Crystal  Symmetry  Case  Theory  Remark  Result  lab value
La$_2$RuAlO$_6$  #148  -  PBE  -  density of states within about 0.2 eV of the Fermi level 0.472 states/eV per atom; spin polarisation near the Fermi level -92.46 %; largest spin moment on one atom 0.719 μB  -
TiVCSi  #160  with the lattice vectors of ZrVCSi  AM05  -  density of states within about 0.2 eV of the Fermi level 0.941 states/eV per atom; mean Fermi velocity 2.535 10⁵ m/s  -
TaTiO$_4$  #65  +0.75% (100) biaxial strain  WC  -  density of states within about 0.2 eV of the Fermi level 0.536 states/eV per atom; spin polarisation near the Fermi level 55.57 %; largest spin moment on one atom 0.493 μB  -
Pb$_2$FeTaO$_6$  #123  -  LDA  not the ground state  density of states within about 0.2 eV of the Fermi level 0.316 states/eV per atom; spin polarisation near the Fermi level -53.26 %; largest spin moment on one atom 2.750 μB  Pb2FeTaO6 (alloy, R3m): ordered moment 3.08 μB (for Fe, 10 K, neutron powder diffraction)
CoNi2Si6  Immm  +2.25% biaxial strain in the (001) plane  LDA  -  density of states within about 0.2 eV of the Fermi level 0.170 states/eV per atom; energy relative to the unstrained cell 13.43 meV/atom; mean in-plane stress, positive in tension 7.237 GPa  -
epsilon-Ag$_3$Sn  -  -  PW91  -  density of states within about 0.2 eV of the Fermi level 0.277 states/eV per atom  -
Nb2CN  Pmc21  at 4.5 GPa  r2SCAN+rVV10  -  density of states within about 0.2 eV of the Fermi level 0.566 states/eV per atom  -
Mo$_3$C$_2$P  #155  under biaxial strain of +2% in the (0001) plane, other dimensions fixed  PBE  -  density of states within about 0.2 eV of the Fermi level 0.295 states/eV per atom; energy relative to the unstrained cell 16.16 meV/atom; mean in-plane stress, positive in tension 11.14 GPa  -
Mo$_6$GaAs  #200  -2% (001) biaxial strain  PBE  doubtful  density of states within about 0.2 eV of the Fermi level 0.450 states/eV per atom  -
CSi$_7$  #156  pressure: 1.5 GPa  PBEsol  -  density of states within about 0.2 eV of the Fermi level 0.108 states/eV per atom  -
Ba2BiSbO6  P4/mmm  +1.2% shear strain between [001] and [110]  PBEsol  -  density of states within about 0.2 eV of the Fermi level 0.149 states/eV per atom; energy relative to the unstrained cell 0.361 meV/atom; shear stress 0.608 GPa  -
LuGe$_2$  #65  -2% (100) biaxial strain  r²SCAN  -  density of states within about 0.2 eV of the Fermi level 0.322 states/eV per atom; energy relative to the unstrained cell 7.891 meV/atom; mean in-plane stress, positive in tension -3.196 GPa  -
Nb$_3$V$_2$N$_5$  #166  pressure: 4 GPa  PBEsol  -  density of states within about 0.2 eV of the Fermi level 0.592 states/eV per atom  -
BaCrSb2  I4/mmm  +1.6% uniaxial strain along [001]  PBE  -  density of states within about 0.2 eV of the Fermi level 0.697 states/eV per atom; largest spin moment on one atom 3.868 μB  -
Si5C3  R3m  -  r2SCAN+D3(BJ)  -  density of states within about 0.2 eV of the Fermi level 0.265 states/eV per atom  -
PtNi$_5$  #47  ε_[001] = -3%, uniaxial  PBEsol  -  density of states within about 0.2 eV of the Fermi level 1.652 states/eV per atom; spin polarisation near the Fermi level -75.44 %; largest spin moment on one atom 0.685 μB  -
ordered Zr$_{0.5}$Ti$_{0.5}$N  #187  -  SCAN  -  density of states within about 0.2 eV of the Fermi level 0.276 states/eV per atom  -
MnTe  #225  -  PBE  not the ground state; doubtful  density of states within about 0.2 eV of the Fermi level 0.744 states/eV per atom; mean Fermi velocity 5.303 10⁵ m/s  -
InNaO  #123  +1.5% (110) biaxial strain  PBEsol  -  density of states within about 0.2 eV of the Fermi level 0.221 states/eV per atom; energy relative to the unstrained cell 3.427 meV/atom; mean in-plane stress, positive in tension 2.292 GPa  -
Mo  -  -  PBEsol+SOC  -  density of states within about 0.2 eV of the Fermi level 0.624 states/eV per atom; mean Fermi velocity 7.689 10⁵ m/s  -
Cd2SSe  P4/mmm  at 8 GPa  PBEsol  -  density of states within about 0.2 eV of the Fermi level 0.116 states/eV per atom  -
Co$_3$NiGeSi$_3$  #6  -  revPBE  -  density of states within about 0.2 eV of the Fermi level 0.547 states/eV per atom  -
Cr$_2$Te$_2$P  -  ultrathin sheet  r²SCAN  not the ground state  density of states within about 0.2 eV of the Fermi level 0.316 states/eV per atom; spin polarisation near the Fermi level 62.89 %; largest spin moment on one atom 3.063 μB  -
ordered Ta$_{0.5}$Nb$_{0.5}$Mo  #47  [010], [001] shear strain component = +4.5%  LAK  -  density of states within about 0.2 eV of the Fermi level 0.735 states/eV per atom; mean Fermi velocity 6.151 10⁵ m/s; energy relative to the unstrained cell 10.76 meV/atom; shear stress 4.228 GPa  -